When hexagonal La2Sn in P63/mmc is calculated with PET-MAD-S 1.6 (machine-learned potential), the formation energy is -0.73 eV per atom.
We ran revPBE on tetragonal Br2Cs2I4Sn in I4/mmm (remark: doubtful) and found that its hole mass (harmonic mean over directions) is 0.947 m_e.
When tetragonal As2MgP4Zn2 in P-42m is calculated with DFT-r2SCAN, the density is 3.766 g/cm³, the mean distance to the nearest neighbour is 2.472 Å, the lattice constant a is 5.711 Å, the lattice constant c is 5.796 Å, the mean distance from Mg to its 4 nearest neighbours is 2.566 Å and the mean distance from Zn to its 4 nearest neighbours is 2.452 Å.
When delta′-NNb in P63/mmc is calculated with DFT-PBEsol, the volume is 10.4 Å³ per atom. As measured, it has a volume of 10.55 Å³/atom (diffraction).
When a N dopant on an O site (N_O) (next to 4 Zn) in trigonal CdO2Zn in P3m1 (1 in 16) is calculated with PBEsol+D3 (remark: doubtful: it includes the strain energy of another functional's geometry), the substitution energy is 4.23 eV.
When the (100) surface plane of orthorhombic HfO4W in Pmn21 (4.5 Å film) is calculated with DFT (LDA) (remark: doubtful: it includes the strain energy of another functional's geometry), the surface energy is 2.13 J/m².
When tetragonal C5Nb4 in I4/m is calculated with PET-OMat-S (machine-learned potential), the volume is 12.3 Å³ per atom.
We ran r2SCAN+rVV10 on a free-standing 2D crystal of 3R-MoSe2 (1 layer) and found that its hole mass (harmonic mean over directions) is 0.599 m_e.
When rock-salt CaSe in Fm-3m is calculated with DFT (LDA), the hole mass (harmonic mean over directions) is 0.354 m_e, the shear modulus (Hill average) is 36.95 GPa, the Young's modulus (Hill average) is 91.14 GPa, the elastic constant C11 is 134.9 GPa, the elastic constant C12 is 18.00 GPa and the elastic constant C44 is 26.94 GPa.
We ran DFT-PBE on tetragonal Al2As2GaSb in I-4m2 and found that its calculated band gap is 0.77 eV.
When Ge substituting for Ga in Al3GaSb2As2 in Fmm2 (1 in 4) is calculated with DFT-PBE, the lattice constant a is 8.450 Å, the lattice constant b is 8.538 Å, the lattice constant c is 11.97 Å, the mean distance from the doped site to its 4 nearest neighbours is 2.652 Å and the change in volume per atom is 0.695 %.
When a Sn dopant on a Pb site (Sn_Pb) (next to 2 S and 4 Se) in tetragonal Pb2SSe in P4mm (1 in 16) is calculated with DFT-r2SCAN, the substitution energy is 0.50 eV.
When Mg2Zn3O5 in R3m is calculated with DFT-PBE, the formation energy is -1.91 eV per atom.
When the (001) surface plane of tetragonal GeO4Sn in I41/a (10.7 Å film) is calculated with rigid-ion Morse (force field), the surface energy is 0.82 J/m².
When the (110) surface plane of cubic GaP (13.5 Å film) is calculated with DFT-PBEsol, the mean distance to the nearest neighbour is 2.339 Å, the distance between the film's outermost nuclei is 11.95 Å and the shortest distance between two atoms is 2.318 Å.
We ran PET-OMat-S (machine-learned potential) on a neutral Al-on-Ga antisite (Al_Ga) (site 2 of 3) in monoclinic AlGa3InSb5 in Cm (30-atom cell, from the pure elements) and found that its formation energy is -0.01 eV.
When the (010) surface of Ge2STe in Cm (4.0 Å film) is calculated with rSCAN, the electron affinity is 4.05 eV.
When monoclinic Ge2HgMg3Se8 in C2 is calculated with optB88-vdW (remark: doubtful), the hole mass (harmonic mean over directions) is 0.984 m_e.
When a neutral Sb-on-Te antisite (Sb_Te) (next to 2 Bi and 1 Sb) in a sheet of BiSSbTe2 (20-atom cell, from the pure elements) is calculated with optB86b-vdW (remark: doubtful: it includes the strain energy of another functional's geometry), the formation energy is 1.34 eV.
When a Sc dopant on a Lu site (Sc_Lu) in trigonal LaLuO3 in P3m1 (1 in 6) is calculated with SevenNet-0 (machine-learned potential), the substitution energy is 0.54 eV.
When cubic AsB in F-43m is calculated with GFN1-xTB (tight binding), the longitudinal speed of sound in a polycrystal is 7.778 km/s, the transverse speed of sound in a polycrystal is 4.862 km/s and the elastic Debye temperature is 677.2 K. Experiment gives it a Debye temperature of 668 K (single crystal, calorimetric, low-temperature heat capacity).
When a neutral Mg-on-Al antisite (Mg_Al) in trigonal Al2MgO6Si in P-3m1 (40-atom cell, from the pure elements) is calculated with r2SCAN+D4 (remark: doubtful: it includes the strain energy of another functional's geometry), the formation energy is 3.20 eV.
We ran DFT-PBEsol on Ge3Si5 in R3m and found that its lattice constant a is 3.908 Å and its lattice constant c is 76.58 Å.
When the (110) surface plane of orthorhombic Ge2N2O in Cmc21 (14.8 Å film) is calculated with DFT-PBEsol, the electron affinity is 4.59 eV.